Q: What does vdW-DF-cx give for Fe₂BP₃O₁₂ (space group P6₃/m, hexagonal)?
A: The theoretical band gap Eg is 1.3 eV.

Task: estimate the MS2 result for perovskite LaScO₃.
Answer: average volume per atom 13 Å³ per atom
In experiments on it, the volume is 13.31 Å³/atom (diffraction).

Task: estimate the optB88-vdW result for CaZn₂ (space group Imma, orthorhombic).
Answer: bulk modulus B 46 GPa

Q: What does AM05 give for Sn2Ta2O7 (space group Fd-3m)?
A: The a-axis lattice constant is 10.616 Å.
In the lab, it shows a = 10.57 Å (sukulaite).

Task: estimate the r²SCAN0 result for rutile CrO₂.
Answer: theoretical band gap Eg 0.0 eV

Task: estimate the RPA result for FeSi-type OsSi (space group P213) (on the r2SCAN structure).
Answer: cohesive energy (Ec) 6.90 eV per atom

Q: What does HSE06 with spin-orbit coupling give for enargite-type Cu₃PS₄ (r²SCAN-relaxed geometry)?
A: The theoretical band gap Eg is 2.2 eV.

Task: estimate the PBE0 result for Hg₃AsS₄Cl (space group P6₃mc, hexagonal).
Answer: E_f -0.3 eV per atom

Task: estimate the PBEsol result for Li₂SiO₃ (space group Cmc2₁, orthorhombic).
Answer: average volume per atom 10 Å³ per atom
When it is measured, the volume is 9.84 Å³/atom (diffraction).

Task: estimate the r²SCAN+D4 result for BaCuB₂O₅ (space group C2, monoclinic).
Answer: E_f -2.4 eV per atom

Q: What does HSE06+D3 give for berndtite (SnS₂) (space group P-3m1, trigonal)?
A: The static k value is 13.
Experiment gives it a static permittivity of 6.2 (along c, infrared reflectivity).

Task: estimate the r²SCANh result for mullite-type PbAlO(BO₃).
Answer: E_f -2.5 eV per atom

Q: What does HISS give for NaCl-type TmAs (r²SCAN-relaxed geometry) (remark: 4f levels left out)?
A: The theoretical band gap Eg is 0.0 eV.

Task: estimate the OFR2 result for Pd3Si (space group Pnma).
Answer: average volume per atom 14 Å³ per atom

Q: What does G0W0@HSE06 give for Na2SrGeS4 (space group R3c) (on the r2SCAN structure)?
A: The theoretical smallest direct band-gap energy Eg,dir is 4.85 eV.
In experiments on it, the band gap is 3.8 eV (powder, optical absorption edge).

Q: What does revTPSS give for Pd(IO₃)₂ (space group Pbca, orthorhombic)?
A: The average volume per atom is 15 Å³ per atom.
As measured, Pd(IO3)2 (Pbca) has a volume of 14.76 Å³/atom (293 K, diffraction).